Within optB88-vdW, β-thorium disilicide is found to have a cell parameter a of 4.151 angstrom and a c of 4.170 angstrom. Experiment gives it a = 4.136, c = 4.126 Å (AlB2 type, low-temperature form).
Within HSE06, Na2Ga2GeS6 (No. 43) is found to have a cell parameter a of 12.555 angstrom, a lattice constant b of 22.757 angstrom and a c of 7.435 angstrom. In the lab, Na2Ga2GeS6 (Fdd2) shows a = 12.405, b = 22.73, c = 7.274 Å (293 K, diffraction, on the paper's own axes).